First-principles data

orthorhombic Li₂RuSnO₆ [Pnn2] was studied in MACE-MPA-0 (machine-learned potential), where its G_Hill equals 41.74 GPa, its VRH-averaged elastic modulus E equals 108.1 GPa, its VRH Poisson's ratio equals 0.295, its longitudinal sound speed in the polycrystalline material equals 5.433 km s⁻¹, its aggregate shear-wave velocity VS equals 2.932 km s⁻¹ and its Debye temperature from elastic wave velocities equals 434.5 K. Mg3Zn2SSe4 [C2] was studied in PET-MAD-S 1.6 (machine-learned potential), where its G_Hill equals 22.34 GPa, its VRH-averaged elastic modulus E equals 59.01 GPa, its ω_max(Γ) of the simulation cell equals 332.0 1/cm, its alloy formation enthalpy from the I4̄ parent compounds Zn₅SSe₄ and Mg₅SSe₄ equals 13.40 meV atom⁻¹, its VRH Poisson's ratio equals 0.321 and its longitudinal sound speed in the polycrystalline material equals 4.720 km s⁻¹. cubic TaCo₂In [Fm3̄m] was studied in PET-OMat-S (machine-learned potential), where its G_Hill equals 84.83 GPa, its VRH-averaged elastic modulus E equals 220.1 GPa, its elastic constant C11 equals 264.9 GPa, its elastic constant C12 equals 139.1 GPa, its elastic constant C44 equals 103.7 GPa and its VRH Poisson's ratio equals 0.297. Within SevenNet-0 (machine-learned potential), rhombohedral Pu₂ZnPd₃ [R3̄m] (remark: doubtful: it relaxed to a cell whose proportions differ from the given one's by over 8%) is found to have a G_Hill of 12.61 GPa, a VRH-averaged elastic modulus E of 36.28 GPa, an ω_max(Γ) of the simulation cell of 192.4 1/cm, an alloy formation enthalpy from the Fd3̄m parent compounds PuZn₂ and PuPd₂ of -85.47 meV atom⁻¹ and a VRH Poisson's ratio of 0.438. orthorhombic In₃Ga₂As₃Sb₂ [Imm2] was studied in PET-MAD-S 1.6 (machine-learned potential), where its G_Hill equals 27.25 GPa, its VRH-averaged elastic modulus E equals 69.59 GPa, its VRH Poisson's ratio equals 0.277, its empirical Vickers hardness estimate equals 4.115 GPa, its longitudinal sound speed in the polycrystalline material equals 3.994 km s⁻¹ and its aggregate shear-wave velocity VS equals 2.218 km s⁻¹. tetragonal Cs₂MgCdAs₂ [P4̄m2] was studied in r²SCAN, where its G_Hill equals 15.63 GPa, its VRH-averaged elastic modulus E equals 37.83 GPa, its elastic constant C11 equals 57.84 GPa, its elastic constant C12 equals 9.07 GPa, its elastic constant C13 equals 12.71 GPa and its elastic constant C33 equals 24.63 GPa. Experiment gives GdScO3 (Pnma) a longitudinal speed of sound of 6.567 km/s and a transverse speed of sound of 3.55 km/s (averaged as for a polycrystal, from the elastic constants). Within r²SCAN, monoclinic GdScO₃ (gadolinium scandium oxide) [P2₁/m] is found to have a G_Hill of 51.75 GPa, a VRH-averaged elastic modulus E of 129.5 GPa, a largest local spin magnetic moment μ_spin of 6.916 μB, a VRH Poisson's ratio of 0.251, a longitudinal sound speed in the polycrystalline material of 5.126 km s⁻¹ and an aggregate shear-wave velocity VS of 2.956 km s⁻¹. Within PET-OMAD-S+D3(BJ) (machine-learned potential), LaPSe [Pnma] is found to have a G_Hill of 24.77 GPa, a VRH-averaged elastic modulus E of 64.27 GPa, an ω_max(Γ) of the simulation cell of 406.2 1/cm, a VRH Poisson's ratio of 0.297, a longitudinal sound speed in the polycrystalline material of 3.808 km s⁻¹ and an aggregate shear-wave velocity VS of 2.046 km s⁻¹.